Computed values

tetragonal bismuth tantalate [I4_1/a] by DFT (PBEsol) => atomic volume 13.2 Å³ per atom; vs lab value: BiTaO4 (Pnna): volume 13.72 Å³/atom (diffraction)